| crystal | symmetry | system | experiment | method | volume [Å³/atom] |
|---|---|---|---|---|---|
| C2H8N2 | P2_1/c | - | volume 7.62 Å³/atom (296 K, diffraction) | r²SCAN+D4 | 6.9 |
| KMg4PAs2 | P4/mmm | - | - | DFT-r2SCAN | 24.7 |
| PdSiSe3 | C2/m | ε_[100] = -2%, uniaxial | - | rev-vdW-DF2 | 23.7 |
| ZrNb2N | P4/nmm | - | - | DFT-PBEsol | 15.0 |
| L12 VCo3 | - | (001)-plane biaxial strain: +2.4% | unstrained VCo3 (P6/mmm): volume 11.21 Å³/atom (diffraction) | DFT-PBEsol | 10.7 |
| CuCo5 | C2/m | - | - | DFT-PBEsol | 10.5 |
| CaLa2ZrO6 | R3 | - | - | MACE-MPA-0+D3(BJ) (machine-learned potential) | 15.1 |
| CoCu4Al7 | Cmm2 | - | - | DFT-r2SCAN | 13.8 |